{"formula": "ordered Si0.5Sn0.5", "sg": "R3m", "xc": "MACE-MPA-0 (machine-learned potential)", "V/N [Å^3/atom]": 27.4}
{"formula": "nickel monosulfide", "sg": "Fm-3m", "xc": "r²SCAN", "V/N [Å^3/atom]": 13.0, "lab value": "NiS (R3m): volume = 13.96 Å³/atom (diffraction)"}